Computed values

Calculations on rhombohedral NaSbTe2 (space group R3m) with GGA-PBEsol yield a Debye temperature from elastic wave velocities of 171.7 K.
With LDA, we obtain for KTlS (space group P3m1) a Debye temperature from elastic wave velocities of 154.7 K.
With r²SCAN, we obtain for cubic VFeCoIn (space group F-43m) (remark: not the ground state; doubtful) a Debye temperature from elastic wave velocities of 307.4 K.
Calculations on Mg5S3Se2 (space group Cm) with MACE-MPA-0 (machine-learned potential) yield a Debye temperature from elastic wave velocities of 307.8 K.
Calculations on rhombohedral MgCd2WO6 (space group R3) with GGA-PBEsol yield a Debye temperature from elastic wave velocities of 429.4 K.
Calculations on rhombohedral Ga2Al2P3N (space group R3m) with GGA-PBEsol yield a Debye temperature from elastic wave velocities of 479.5 K.
Calculations on tetragonal CdZnGeS4 (space group I-4) with GGA-PBEsol yield a Debye temperature from elastic wave velocities of 284.9 K.
Calculations on trigonal Ba3STe2 (space group P-3m1) with r²SCAN yield a Debye temperature from elastic wave velocities of 196.1 K.
With GGA-PBEsol, we obtain for CsRbGe2F6 (space group Pm) a Debye temperature from elastic wave velocities of 162.9 K.
Calculations on MoSi2-type Ti2Pd (space group I4/mmm) with GGA-PBEsol yield a Debye temperature from elastic wave velocities of 411.2 K.
Calculations on NiAs-type RhBi (space group P63/mmc) with GGA-PBEsol yield a Debye temperature from elastic wave velocities of 238.3 K.
Calculations on monoclinic TaPt2Se5Te (space group Cm) with rVV10 yield a Debye temperature from elastic wave velocities of 190.7 K.
Calculations on orthorhombic InAlBSb3 (space group Pmn21) with GGA-PBEsol yield a Debye temperature from elastic wave velocities of 270.2 K.
With GGA-PBEsol, we obtain for YVO4 (space group P2/c) (remark: doubtful: it relaxed to a cell whose proportions differ from the given one's by over 8%) a Debye temperature from elastic wave velocities of 503.6 K.
With BEEF-vdW, we obtain for tetragonal BeAg2SiS4 (space group I-42m) a Debye temperature from elastic wave velocities of 310.4 K.
Calculations on orthorhombic VRh (space group Cmcm) with GGA-PBEsol yield a Debye temperature from elastic wave velocities of 462.6 K.
With GGA-PBEsol, we obtain for tetragonal Bi2Pd (space group I4/mmm) a Debye temperature from elastic wave velocities of 147.3 K. When it is measured, the Debye temperature is 138 K (tetragonal beta phase, single crystal, calorimetric, relaxation calorimetry).
Calculations on tetragonal Li5PS (space group P4/mmm) with GGA-PBEsol yield a Debye temperature from elastic wave velocities of 656.0 K.
With PET-OMat-S (machine-learned potential), we obtain for orthorhombic Ga5AlN6 (space group C222) a Debye temperature from elastic wave velocities of 651.5 K.
Calculations on BaPdInGa (space group R3m) with GGA-PBEsol yield a Debye temperature from elastic wave velocities of 198.8 K.
Calculations on orthorhombic Y2RuNiZn (space group Imm2) with HSE06 yield a Debye temperature from elastic wave velocities of 272.0 K.
Calculations on GaAl3Sb4 (space group I-42m) with GGA-PBEsol yield a Debye temperature from elastic wave velocities of 273.4 K.
Calculations on monoclinic K2PdS3 (space group C2/m) with GGA-PBEsol yield a Debye temperature from elastic wave velocities of 251.8 K.
Calculations on tetragonal LiAgIn2Se4 (space group I-4) with HSE12s yield a Debye temperature from elastic wave velocities of 195.1 K.